DFT results

| formula | space group | system | experimental value | theory | remark | result |
|---|---|---|---|---|---|---|
| Ag2CuSnS4 (silver copper tin sulfide) | I-4, No. 82 | - | - | r²SCAN+D3(BJ)-ATM+SOC | doubtful: it includes the strain energy of another functional's geometry | E_form -0.36 eV/atom |
| HfTa3C2 | C2/m | - | - | DFT-PBEsol | - | E_form -0.64 eV/atom |
| Sn4Hg2SeS2Te3 | Pm | - | - | DFT-r2SCAN | - | E_form -0.26 eV/atom |
| intermetallic RhCo7 | P-6m2, No. 187 | Ni at the Co position (NiCo) (site 2 of 3), 1 in 21 | - | DFT-PBEsol | - | D(E) averaged from about 0.4 eV below to about 0.4 eV above E_F 1.087 states/eV per atom; spin polarisation near the Fermi level -30.12 %; total spin moment per cell 34.99 μB; maximum spin magnetic moment on a single atom 1.746 μB |
| intermetallic Mg4La2NiAu | Amm2, No. 38 | - | - | DFT-r2SCAN | - | E_form -0.38 eV/atom |
| MgSc2Ir | P4/mmm | - | - | HSE03 | - | computed band-gap energy 0.00 eV |
| α-zirconium nitride chloride | - | 2D sheet, 1 layer | bulk ZrNCl (R-3m): smallest direct gap = 3.4 eV (at an unstated temperature, by optical absorption) | r²SCAN+D3(BJ) | - | computed lowest direct band-gap energy E_dir 2.268 eV |
| In2Te (indium telluride) | P-3m1, No. 164 | - | - | DFT-r2SCAN | - | a-axis lattice constant 4.447 Å; lattice parameter c 5.482 Å |
| tetragonal yttrium dicarbide | - | P at the C position (PC), 1 in 16 | - | r²SCAN+SOC | - | energy of substitution 0.70 eV |
| Rb2NaZrOF5 | I4mm | - | - | DFT-PBEsol | - | shear modulus (VRH average) 24.55 GPa; Hill Young's modulus E_H 62.11 GPa; elastic stiffness constant C44 22.93 GPa; polycrystalline shear wave velocity 2.454 km/s; Debye temperature from elastic constants 321.5 K |
| Sr2CoPtN | P4/mmm | - | - | DFT-r2SCAN | - | D(E) averaged from about 0.4 eV below to about 0.4 eV above E_F 0.429 states/eV per atom |
| intermetallic Fe5Pt3PdNi (110) | P4mm, No. 99 | 3.8 Å film | - | DFT-HSE06 | doubtful: it includes the strain energy of another functional's geometry | surface energy σ 1.95 J/m2 |
| N2Sc4Te3 | Pnma, No. 62 | Ca at the Sc position (CaSc) (9-fold site), 1 in 16 | - | DFT-HSE06 | doubtful: it includes the strain energy of another functional's geometry | energy of substitution 1.87 eV |
| Ag2GeS2Te | Imm2, No. 44 | - | - | DFT-PBEsol | - | computed band-gap energy 0.00 eV |
| In6Al7 | R-3m | neutral Al vacancy (12-fold site), 26-atom cell, Al-rich | - | r²SCAN+SOC | doubtful: it includes the strain energy of another functional's geometry | formation energy 0.08 eV |
| intermetallic Nb5IrRh4 (110) | P4/mmm, No. 123 | 6.0 Å film | - | DFT-r2SCAN | - | vacuum work function 4.41 eV |
| MgLuAlO4 (magnesium lutetium aluminum oxide) | R3m, No. 160 | neutral antisite Mg on the Al sublattice (MgAl), 28-atom cell | - | HISS | - | computed maximum bandgap in the neighbourhood of the Fermi energy 6.072 eV; computed HOMO-LUMO gap 0.245 eV; total spin moment per cell 1 μB; maximum spin magnetic moment on a single atom 0.435 μB |
| BCo2ScSi (100) | I4mm, No. 107 | 7.2 Å film | - | DFT-r2SCAN | - | vacuum work function 4.34 eV |
| BaO3 | Aea2 | (010) surface, 3.6 Å film | - | PET-OMat-S (machine-learned potential) | - | surface energy σ 0.43 J/m2 |
| intermetallic TiTa6W5 | Immm, No. 71 | neutral antisite Ti on the W sublattice (TiW) (site 1 of 3), 24-atom cell | - | DFT-HSE06 | - | D(E) averaged from about 0.4 eV below to about 0.4 eV above E_F 0.754 states/eV per atom |
| Zr3ZnIn2 | P4/mmm | (110) surface, 4.4 Å film | - | DFT (LDA) | doubtful: it includes the strain energy of another functional's geometry | surface energy σ 1.64 J/m2 |
| Ti2Co3Si | P63/mmc | (10-10) surface, 8.3 Å film | - | SOGGA | - | vacuum work function 4.16 eV |
| L10 iron platinum | P4/mmm, No. 123 | Zn at the Fe position (ZnFe), 12.5% Zn | - | MS0 | - | D(E) averaged from about 0.4 eV below to about 0.4 eV above E_F 0.529 states/eV per atom; spin polarisation near the Fermi level -41.60 %; total spin moment per cell 25.09 μB; maximum spin magnetic moment on a single atom 3.310 μB |
| wurtzite boron nitride | - | Cr at the B position (CrB), 1 in 24 | - | DD-RSH-CAM | - | computed HOMO-LUMO gap 4.453 eV; total spin moment per cell 3 μB; maximum spin magnetic moment on a single atom 2.826 μB |
| Cs2AgIrCl6 (cesium silver iridium chloride) | Fm-3m, No. 225 | (110) slab, 14.2 Å film | - | sX-LDA | - | computed band-gap energy 1.74 eV |
| hcp tin (0001) | P6_3/mmc, No. 194 | 5.3 Å film | Sn (phase not stated): mean surface energy = 0.685 J/m² (at high temperature, zero creep) | PET-MAD-S 1.6 (machine-learned potential) | - | surface energy σ 0.23 J/m2 |
| intermetallic Sr3Pt4Zn4 | I-43m, No. 217 | - | - | SevenNet-0 (machine-learned potential) | - | E_form -0.67 eV/atom |
| La4PoTe3 | Pm-3m | Bi substituting for Po, 1 in 4 | - | DFT-HSE06 | - | D(E) averaged from about 0.4 eV below to about 0.4 eV above E_F 0.543 states/eV per atom |
| intermetallic Ba2Mg4In3Ga | C222, No. 21 | Sn at the In position (SnIn) (4-fold site), 1 in 9 | - | DFT-r2SCAN | - | D(E) averaged from about 0.4 eV below to about 0.4 eV above E_F 0.562 states/eV per atom |
| intermetallic WMo5Ir4Pt2 | Pmm2, No. 25 | neutral Mo vacancy (VMo) (site 1 of 5), 48-atom cell | - | r²SCAN+D3(BJ) | - | D(E) averaged from about 0.4 eV below to about 0.4 eV above E_F 0.675 states/eV per atom |
| CuAuIn4 | I422 | - | - | DFT-PBEsol | - | computed band-gap energy 0.00 eV |
| Ca3Au2Zn2Sb4 (calcium gold zinc antimonide) | P-3m1, No. 164 | Lu at the Ca position (LuCa) (12-fold site), 1 in 9 | - | DFT-PBEsol | - | D(E) averaged from about 0.4 eV below to about 0.4 eV above E_F 0.252 states/eV per atom |